First-principles data

## Ni2CuSn in Ama2, +0.5% biaxial strain in the (001) plane
MACE-MPA-0 (machine-learned potential) results
ΔE vs. the undeformed cell: 0.493 meV/atom
avg. in-plane stress (+ = tension): 1.180 GPa

## GeScGa3Te7 in No. 156
rVV10 results
atomic volume: 29.1 Å^3/atom

## Ba2Rh2N3F3 in No. 42
PBE results
theoretical density: 5.027 g/cm^3
average nearest-neighbour interatomic distance: 2.250 Å
unit-cell edge length a: 7.875 Å
lattice constant b: 13.37 Å
lattice constant c: 7.272 Å
avg. NN distance at the Rh site (3 neighbors): 1.827 Å

## ZnO in No. 216, at 3 GPa
PBE0@PBE results
computed bandgap energy: 3.09 eV
experimental value: ZnO (zinc blende, F-43m) at ambient pressure: band gap 3.27 eV

## SnSiC2 in P-4m2, +0.8% uniaxial strain along [100]
PET-MAD-S 1.6 (machine-learned potential) results
ΔE vs. the undeformed cell: 0.803 meV/atom
axial stress under uniaxial loading (tensile positive): 2.547 GPa

## AlSi2NbO8 in No. 119
PBEsol results
atomic volume: 9.7 Å^3/atom

## VPt2Se4Te2 in P-3m1, at 2 GPa
MS2 results
D(E) averaged from about 0.2 eV below to about 0.2 eV above EF: 0.326 states/eV per atom
spin polarisation of the electronic states near the Fermi level: 47.21 %
highest spin magnetic moment among all atomic sites: 1.759 μ_B

## Cs2SnI6 in No. 225
HSE06 results
computed bandgap energy: 0.71 eV

## TlGaS2 in No. 156
r2SCAN+D3(BJ) results
hole effective mass (harmonic mean over directions): 0.266 m₀

## cubic GeSe
PBEsol results
theoretical density: 5.851 g/cm^3
average nearest-neighbour interatomic distance: 2.781 Å
unit-cell edge length a: 5.562 Å
avg. NN distance at the Se site (6 neighbors): 2.781 Å
experimental value: a = 5.73 Å (high-temperature cubic B1); GeSe (orthorhombic, Pnma): density 5.6 g/cm³ (298 K)

## In2Ga3AlP6 in No. 8
GFN1-xTB (tight binding) results
frequency of the lowest Γ-point optical mode (negative values denote imaginary frequencies): 49.56 cm^-1

## o-HfO2 in No. 29
PBE results
atomic volume: 11.1 Å^3/atom
experimental value: HfO2 (P21/c): volume 11.53 Å³/atom (diffraction)

## LuNi5 in No. 191, -1% uniaxial strain along [1-100]
PBE results
avg. transverse strain εT: 0.291 %

## Fe2Co2N in No. 123, +1.6% biaxial strain in the (001) plane
PBE results
magnetic moment per atom: 1.61 Bohr magnetons per atom

## MnFeOS in No. 160
PET-OMat-S (machine-learned potential) results
frequency of the lowest Γ-point optical mode (negative values denote imaginary frequencies): -74.00 cm^-1

## 3R-WS2 in No. 160, +0.8% uniaxial strain along [11-20]
PBE+D3(BJ) results
frequency of the lowest Γ-point optical mode (negative values denote imaginary frequencies): 294.5 cm^-1
mean electronic dielectric constant ε∞: 11.83
direction-averaged n(0): 3.440
experimental value: unstrained WS2 (3R, R3m): electronic permittivity 19 (in the basal plane, 298 K, derived from reflectance at 0.83 um); unstrained WS2 (layered, uniaxial, P63/mmc): refractive index 2.44 (at 1550 nm, along c, spectroscopic ellipsometry)

## Zr4AlN3 in No. 194
PW91 results
E_form: -1.65 eV per atom

## ordered Al0.75In0.25P in No. 215, +1% uniaxial strain along [001], other dimensions held
B3LYP results
computed bandgap energy: 3.02 eV

## MgCdSnGeO6 in R3
PBE0@PBE results
computed minimum direct band gap: 4.003 eV

## In2AlAsSb2 in No. 156, +3% biaxial strain in the (0001) plane
PET-OMat-S (machine-learned potential) results
atomic volume: 33.5 Å^3/atom

## CdSnO3 in No. 12, -2.4% uniaxial strain along [010]
MACE-MPA-0 (machine-learned potential) results
ΔE vs. the undeformed cell: 4.214 meV/atom
axial stress under uniaxial loading (tensile positive): -4.028 GPa

## Y2HfO5 in No. 63
PBE results
theoretical density: 5.778 g/cm^3
average nearest-neighbour interatomic distance: 2.120 Å
unit-cell edge length a: 4.107 Å
lattice constant b: 11.22 Å
lattice constant c: 10.88 Å
avg. NN distance at the Hf site (2 neighbors): 2.025 Å

## ordered In0.25Ga0.25Sc0.5N in No. 156
PBE results
E_form: -0.85 eV per atom

## HfMoO5 in No. 6, +1.5% biaxial strain in the (001) plane
PBEsol results
hole effective mass (harmonic mean over directions): 2.063 m₀
ΔE vs. the undeformed cell: 4.551 meV/atom
avg. in-plane stress (+ = tension): 3.929 GPa

## GeSb2Te4, sheet
LDA results
remark: doubtful
ionisation energy: 5.22 eV

## LiMg2Pt in No. 225, +1% biaxial strain in the (001) plane
revPBE results
atomic volume: 17.1 Å^3/atom

## ordered Mg0.25Cd0.25Zn0.5S in No. 156, -3% uniaxial strain along [0001]
MACE-MPA-0 (machine-learned potential) results
ΔE vs. the undeformed cell: 5.571 meV/atom
axial stress under uniaxial loading (tensile positive): -2.582 GPa

## 1T-HfS2 in P-3m1
PBE+D3(BJ) results
frequency of the lowest Γ-point optical mode (negative values denote imaginary frequencies): 150.7 cm^-1
mean electronic dielectric constant ε∞: 9.042
direction-averaged n(0): 3.007
experimental value: electronic permittivity 5.3 (CdI2 type, in the basal plane, 298 K, infrared reflectance), refractive index 2.49

## SnSi5C4Ge2 in P3m1, +1% biaxial strain in the (10-10) plane
PBE results
lattice constant c: 17.54 Å
theoretical density: 4.211 g/cm^3
average nearest-neighbour interatomic distance: 2.001 Å
shortest C nearest-neighbour distance: 1.879 Å
distance from carbon to the furthest atom in its first coordination sphere: 2.067 Å
strain along the (10-10) plane normal: -0.541 %

## Ba2ScNbSe6 in No. 225
r²SCAN results
E_form: -1.69 eV per atom

## beta-quartz SiO2, -1% uniaxial strain along [11-20]
non-SCC DFTB (tight binding) results
ΔE vs. the undeformed cell: 0.499 meV/atom
axial stress under uniaxial loading (tensile positive): -1.220 GPa

## Li2Ga in No. 194
PBE results
D(E) averaged from about 0.2 eV below to about 0.2 eV above EF: 0.342 states/eV per atom
intraband plasma frequency ωp (isotropic average): 6.481 eV
ab-plane unscreened plasma frequency: 6.238 eV
c-axis unscreened plasma energy: 6.942 eV
ρ0λ averaged over transport directions: 10.36 10⁻¹⁶ Ω m²
ab-plane ρ × λ: 11.02 10⁻¹⁶ Ω m²